Simulation summary

At the PET-OMat-S (machine-learned potential) level, In2GaAs3 (space group I-4m2) (-2.4% biaxial strain in the (001) plane, other dimensions held) (remark: without LO-TO splitting) shows a highest zone-center phonon of 244 cm-1. At the DFT (PBE) level, VBiPb2O6 (space group Pmm2) shows a volume of 17 Å³/atom. Experiment gives VBiPb2O6 (Pc) a volume of 16.36 Å³/atom (diffraction). At the DFT (PBEsol) level, CaF2-type NiSi2 ((111) biaxial strain, ε = +3%) (remark: doubtful) shows an energy relative to the unstrained cell of 18.96 meV/atom. At the PBE+U level, MnAg2F5 (space group C2/c) shows a largest spin moment on one atom of 3.880 μB. At the MACE-MPA-0 (machine-learned potential) level, InGa2Al3N6 (space group P3m1) shows a volume of 12 Å³/atom. At the r2SCAN+rVV10 level, YBaPI2 (space group P-6m2) (at 6 GPa) shows a volume of 37 Å³/atom. At the DFT (PBEsol) level, PtHfSi (space group F-43m) (uniaxial [001] strain of +3%) shows a calculated band gap of 1.1 eV. At the rVV10 level, 2H-MoTe2 (space group P63/mmc) (+1.2% uniaxial strain along [1-100]) (remark: doubtful) shows an electron effective mass of 0.56 m_e.